Calculated properties

- zeta′-Au5Sn, manganese substituting for gold (next to 9 Au and 3 Sn), sublattice concentration 1/20: DFT (r2SCAN) substitution energy E_sub -0.58 eV
- dimagnesium germanide (space group P31m), lead substituting for magnesium (4-fold site), sublattice concentration 1/18: DFT (r2SCAN) unit-cell parameter a 7.147 Å, lattice parameter c 4.179 Å, average distance from the impurity site to the 4 nearest atoms 2.893 Å, relative change in volume per atom 2.958 %
- niobium(IV) selenide (space group P63/mmc), palladium substituting for niobium (site 2 of 2), sublattice concentration 1/16: HSE06+D3(BJ) (remark: doubtful: the cells may differ in a second way, such as a distortion that only some of them made, so their differences needn't come from the stated change) substitution energy E_sub 2.13 eV
- CaTlTeI (space group R3m): r2SCAN+rVV10 unit-cell parameter a 4.510 Å, lattice parameter c 25.33 Å
- ZrNiCuAl (space group P-3m1), mercury substituting for aluminum (next to 6 Ni), sublattice concentration 1/8: DFT (r2SCAN) unit-cell parameter a 4.169 Å, lattice parameter c 8.010 Å, average distance from the impurity site to the 6 nearest atoms 2.598 Å, relative change in volume per atom 1.250 %
- Sc2PdZn5 (space group P21/m), neutral zinc vacancy defect (10-fold site), 32-atom host supercell, chemical potentials taken from the elemental phases: hybrid DFT (HSE06) (remark: doubtful: it includes the strain energy of another functional's geometry) energy of formation 0.37 eV
- LiMnBO3 (space group P-6): DFT (r2SCAN) (remark: not the ground state) unit-cell parameter a 8.152 Å, lattice parameter c 3.135 Å; vs experiment: a = 8.172, c = 3.147 Å (diffraction)
- Ca3LaPt8 (space group P1), neutral platinum vacancy defect (site 4 of 4), 36-atom host supercell, chemical potentials taken from the elemental phases: DFT-PBEsol energy of formation 2.38 eV
- Sr2PdCuAs4, (110) slab, ~8 Å thick, indexed on the ordered crystal's axes, outermost Pd replaced by Ni: BEEF-vdW electronic DOS in a window of about ±0.2 eV centered on the Fermi energy 0.456 states/eV per atom
- YZn2Ge2 (space group Cmcm), (110) surface, 7.8 Å film: r2SCAN+SOC surface energy γ 1.14 J m⁻²
- Sr2Pb (space group Pnma): DFT-PBEsol ΔEf -0.58 eV per atom
- Mg3Pd4In2 (space group P-3m1), gallium substituting for indium, sublattice concentration 1/8: hybrid DFT (HSE06) substitution energy E_sub -0.06 eV
- Y2Ir3AuSi4 (space group C222), neutral silicon-on-gold antisite, 40-atom host supercell, chemical potentials taken from the elemental phases: MACE-MPA-0 (machine-learned potential) energy of formation 0.51 eV
- MgMo2Ni2Rh (space group I4mm): MACE-MPA-0 (machine-learned potential) polycrystalline transverse sound velocity 2.908 km s⁻¹, elastic Debye temperature θD 401.7 K
- (11-20)-oriented RbScTe2 surface (space group R-3m), 8.5 Å thick: hybrid DFT (HSE06) surface energy γ 0.33 J m⁻²
- YCuF6 (space group R-3): PBEsol+U maximum atom-resolved spin moment 1.147 μB
- NbRu3Ge2 (space group P4/mmm): DFT-PBEsol elastic constant C33 353.4 GPa, elastic constant C44 75.59 GPa, VRH Poisson's ratio 0.347, isotropic aggregate VP 5.810 km s⁻¹, polycrystalline transverse sound velocity 2.813 km s⁻¹, elastic Debye temperature θD 389.6 K
- Mg2CdHgTe4 (space group I-4), Bi substituting for Te, 1 in 16: hybrid DFT (HSE06) calculated energy gap between occupied and unoccupied states 0.000 eV
- (110)-oriented RuIrCuAl surface (space group P4mm), 8.1 Å thick: vdW-DF3-opt1 WF 5.06 eV
- LaYRhCu (space group F-43m): DFT-PBEsol electronic DOS in a window of about ±0.2 eV centered on the Fermi energy 0.671 states/eV per atom, mean magnitude of the group velocity on the Fermi surface 5.269 10⁵ m/s, G_VRH 23.48 GPa, aggregate Young's modulus Y (VRH) 64.61 GPa, elastic constant C11 128.0 GPa, elastic constant C12 66.06 GPa
- D03 Fe3Ge, chromium substituting for iron (next to 8 Fe), sublattice concentration 1/24: DFT-PBEsol (remark: doubtful: the cell isn't fully relaxed) electronic DOS in a window of about ±0.4 eV centered on the Fermi energy 0.940 states/eV per atom, spin polarization near the Fermi level 2.25 %, total magnetization of the cell 33.39 μB, maximum atom-resolved spin moment 2.581 μB
- Nb8Mn3Fe5 (space group Pm-3m): DFT (LDA) net magnetic moment μ 0.28 μB per atom
- Y4Zn3Ga (space group R-3m): hybrid DFT (HSE06) (remark: doubtful: it includes the strain energy of another functional's geometry) ΔEf -0.47 eV per atom
- LiCrGe2O6 (space group C2/c), (001) surface, 10.2 Å film: hybrid DFT (HSE06) electron affinity χ 4.29 eV
- ordered WS1.5Te0.5 (space group P2/m), neutral tellurium-on-tungsten antisite (next to 5 S and 1 Te), 24-atom host supercell, chemical potentials taken from the elemental phases: DFT (LDA) (remark: doubtful: it includes the strain energy of another functional's geometry) energy of formation 5.18 eV
- (100)-oriented CaNi4Sb2 surface (space group P42/mnm), 7.5 Å thick: DFT (LDA) WF 4.28 eV
- Pd14CuBi (space group Amm2), neutral palladium vacancy defect (site 3 of 7), cell size N_atoms = 32: DFT (r2SCAN) electronic DOS in a window of about ±0.4 eV centered on the Fermi energy 1.257 states/eV per atom
- Lu3Pd4 (space group R-3), neutral palladium vacancy defect (site 3 of 3), in the lutetium-rich limit, using a cell of 28 atoms: hybrid DFT (HSE06) (remark: doubtful: it includes the strain energy of another functional's geometry) energy of formation 0.05 eV
- Pd5AgSi (space group P4/mmm), gold substituting for palladium (12-fold site), sublattice concentration 1/20: AM05 (remark: doubtful: it includes the strain energy of another functional's geometry) substitution energy E_sub -0.17 eV
- ordered Rb0.5Li0.5Cl (space group P4/nmm), neutral chlorine interstitial, cell size N_atoms = 32: DD-RSH-CAM calculated energy gap between occupied and unoccupied states 4.495 eV, total magnetization of the cell 1 μB, maximum atom-resolved spin moment 0.629 μB
- (10-10)-oriented Ti2ZnAl3 surface (space group P63/mmc), 13.3 Å thick: hybrid DFT (HSE06) WF 4.17 eV
- La2AgCu3 (space group Fmmm), palladium substituting for silver, sublattice concentration 1/6: AM05 electronic DOS in a window of about ±0.4 eV centered on the Fermi energy 0.667 states/eV per atom